{"formula": "rhombohedral Al₂CS", "sg": "R3m", "case": "-0.5% uniaxial deformation along [11̄00]", "xc": "GGA-PBEsol", "lowest optical-branch frequency at the BZ center (negative for an imaginary mode) [cm^-1]": 141.9}
{"formula": "fcc Cu", "xc": "GFN1-xTB (tight binding)", "polycrystalline P-wave velocity [km s⁻¹]": 3.538, "shear sound speed (polycrystalline) [km s⁻¹]": 1.487, "Debye temperature from elastic constants [K]": 207.9, "experiment": "longitudinal speed of sound 5.01 km/s (approximate), transverse speed of sound 2.27 km/s (approximate), Debye temperature 340 K (fcc)"}
{"formula": "CsCrP2Se7", "sg": "C2", "case": "+1% uniaxial strain along [100]", "xc": "GGA-PBEsol", "magnetic moment [Bohr magnetons per atom]": 0.27}
{"formula": "cubic FeCo₂Pt", "sg": "Fm3̄m", "xc": "PET-OMat-S (machine-learned potential)", "heat of formation [eV atom⁻¹]": 0.01}
{"formula": "ZnO", "sg": "F-43m", "xc": "r²SCAN", "remark": "doubtful; without LO-TO splitting", "maximum zone-center phonon frequency (no LO-TO splitting) [cm^-1]": 394, "experiment": "ZnO (P63mc): highest zone-centre phonon 551.7 cm⁻¹ (single crystal, 10 K, inelastic neutron scattering)"}
{"formula": "CaSrSn2Se6", "sg": "Imm2", "xc": "GGA-PBEsol", "volume per atom [Å³/atom]": 27.5}
{"formula": "trigonal SnGeTi₂O₈", "sg": "P3", "case": "P = 1.5 GPa", "xc": "r²SCAN", "unit cell dimension a [Å]": 5.408, "unit-cell edge length c [Å]": 9.744, "D_calc [g/cm3]": 2.793, "⟨d_NN⟩ [Å]": 1.781, "min. O–1NN distance [Å]": 1.717, "maximum first-shell O–neighbour separation r_max [Å]": 1.935}
{"formula": "tetragonal Th₂Au", "sg": "I4/mcm", "xc": "GGA-PBEsol", "DOS within ~0.2 eV of E_F [states/eV per atom]": 1.228}
{"formula": "monoclinic CPb₃", "sg": "Pm", "xc": "PET-OMAD-S (machine-learned potential)", "volume per atom [Å³/atom]": 28.9}
{"formula": "zinc-blende CdTe", "sg": "F-43m", "case": "+3% biaxial strain in the (111) plane", "xc": "r²SCAN", "volume per atom [Å³/atom]": 36.5, "experiment": "unstrained CdTe (F-43m): volume 34.01 Å³/atom (diffraction)"}
{"formula": "rhombohedral InFeO₃", "sg": "R32", "xc": "GGA-PBE", "electron band mass [m0]": 1.58}
{"formula": "trigonal HfNbAlC", "sg": "P3̄m1", "case": "P3̄m1-ordered, unlike-pair fraction 17%", "xc": "AM05", "remark": "doubtful: it includes the strain energy of another functional's geometry", "total energy with respect to the P3̄m1 configuration with 0% unlike-atom pairs [meV atom⁻¹]": -6.322}
{"formula": "β-BiI", "sg": "C2/m", "case": "+0.5% uniaxial deformation along [100]", "xc": "PBE+D3(BJ)", "calculated band gap E_g [eV]": 0.61, "experiment": "BiI (C2/m): band gap 0.14 eV (ARPES on cleaved)"}
{"formula": "ScAlBN3", "sg": "P3m1", "xc": "PET-OMAD-S (machine-learned potential)", "remark": "without LO-TO splitting", "maximum zone-center phonon frequency (no LO-TO splitting) [cm^-1]": 1030}
{"formula": "orthorhombic SrLaCuO₄", "sg": "Cmmm", "xc": "WC", "remark": "doubtful: the average over energy may be far from the value at the Fermi level itself, and can even change the other way", "DOS within ~0.4 eV of E_F [states/eV per atom]": 0.265}
{"formula": "hexagonal DyY", "sg": "P6̄m2", "xc": "PET-OMat-S (machine-learned potential)", "heat of formation [eV atom⁻¹]": 0.00}
{"formula": "Y2Sc3AlN6", "sg": "Cm", "xc": "rev-vdW-DF2", "electron band mass [m0]": 0.24}
{"formula": "tetragonal SnS₂", "sg": "I4̄2d", "xc": "GGA-PBE", "volume per atom [Å³/atom]": 30.9}
{"formula": "PdNiSi2", "sg": "P21/m", "xc": "GGA-PBE", "unit cell dimension a [Å]": 5.417, "unit-cell edge length b [Å]": 3.414, "unit-cell edge length c [Å]": 5.921, "D_calc [g/cm3]": 6.711, "⟨d_NN⟩ [Å]": 2.350, "β (conventional cell) [°]": 90.45}
{"formula": "Ni2CuInSb", "sg": "P3m1", "xc": "WC", "volume per atom [Å³/atom]": 15.8}
{"formula": "trigonal InGa₄AlN₆", "sg": "P3m1", "xc": "PBE0@PBE", "calculated band gap E_g [eV]": 2.70}
{"formula": "ScInN2", "sg": "R-3m", "case": "+1.5% biaxial strain in the (0001) plane, other dimensions held", "xc": "GGA-PBEsol", "⟨d_NN⟩ [Å]": 2.287, "min. Sc–1NN distance [Å]": 2.268, "maximum first-shell Sc–neighbour separation r_max [Å]": 2.268}
{"formula": "orthorhombic GeBi₂S₂Te₂", "sg": "Imm2", "xc": "SevenNet-l3i5 (machine-learned potential)", "volume per atom [Å³/atom]": 33.7}
{"formula": "cubic AgMoO₃", "sg": "Pm3̄m", "xc": "GGA-PBEsol", "bulk modulus B_0 [GPa]": 236}